Simulation summary

With r2SCAN, we obtain for Fe4N (Pm-3m) (remark: doubtful) an elastic constant C11 of 299.2 GPa, an elastic constant C12 of 154.9 GPa and an elastic constant C44 of -0.56 GPa.
Calculations on Sc$_2$TaBiN$_4$ (P$\bar{6}$m2) (uniaxial strain ∥ [1$\bar{1}$00]: +1.5%) with PET-OMAD-S (machine-learned potential) yield a volume of 12.1 Å³ per atom.
Calculations on cubic BiF$_3$ with HSE06@PBE yield a calculated smallest direct gap of 6.099 eV.
Calculations on ordered Sn$_{0.5}$Ge$_2$Si$_{0.5}$N$_4$ (Pm) (uniaxial strain ∥ [100]: -2.4%, transverse dimensions constant) with PBE+D3(BJ) yield a calculated band gap of 2.15 eV.
With PBEsol, we obtain for K$_4$CuAgP$_2$ (C2/m) (+0.5% equibiaxial strain in (100)) a longest distance from K to its first shell of neighbours of 4.046 Å and a strain normal to the (100) plane of -0.356 %.
With PET-OMat-S+D3(BJ) (machine-learned potential), we obtain for Ga5Al3Te8 (P3m1) (remark: without LO-TO splitting) a top optical phonon of 383 cm⁻¹.
With LAK, we obtain for Au$_3$CuSn$_4$ (P2/m) (-0.8% equibiaxial strain in (010)) a density of states within about 0.2 eV of the Fermi level of 0.305 states/eV per atom.
Calculations on ZrPtS$_4$ (P$\bar{3}$m1) with PBEsol (remark: doubtful) yield a hole mass (harmonic mean over directions) of 0.902 m_e.
Calculations on ordered PtCoGe$_{0.5}$Si$_{1.5}$ (Pm) (-1.2% equibiaxial strain in (001)) with PET-MAD-S 1.6 (machine-learned potential) yield a volume of 13.5 Å³ per atom.
Calculations on Ruddlesden-Popper Ba2PbO4 (I4/mmm) (+1.8% shear strain between [001] and [110]) with PBE (remark: doubtful) yield a shortest distance from Ba to its first shell of neighbours of 2.544 Å and a longest distance from Ba to its first shell of neighbours of 2.544 Å.
Calculations on NaNCO (R3m) (+2.4% uniaxial strain along [0001]) with PET-OMat-S (machine-learned potential) yield a volume of 14.9 Å³ per atom. Experiment gives unstrained NaNCO (R3m) a volume of 13.93 Å³/atom (diffraction).
Calculations on MoReTe4 (P-6m2) with PET-OMat-S (machine-learned potential) (remark: doubtful: it includes the strain energy of another functional's geometry) yield an energy of formation of -0.02 eV per atom.
With PBE, we obtain for C11b NbSi$_2$ a lowest optical phonon at the zone centre (negative if imaginary) of 253.5 cm⁻¹.
Calculations on RuCu$_2$ (Fm$\bar{3}$m) with PET-OMat-S (machine-learned potential) (remark: without LO-TO splitting) yield a top optical phonon of 210 cm⁻¹.
Calculations on rutile-type IrO$_2$ (-0.75% equibiaxial strain in (001)) with PBEsol yield a lattice constant a of 4.451 Å, a lattice constant c of 3.180 Å, a density of 11.82 g/cm³, a mean distance to the nearest neighbour of 1.950 Å, a shortest distance from Ir to its first shell of neighbours of 1.950 Å and a longest distance from Ir to its first shell of neighbours of 1.991 Å. Experiment gives unstrained IrO2 (rutile, P42/mnm) a = 4.49, c = 3.14 Å. Experiment gives unstrained IrO2 (tetragonal, P42/mnm) a density of 11.7 g/cm³ (298 K).
With PBEsol, we obtain for rock-salt PbTe (Fm$\bar{3}$m) an energy of formation of -0.38 eV per atom. When it is measured, the formation enthalpy is -70.6 kJ/mol (at 298 K).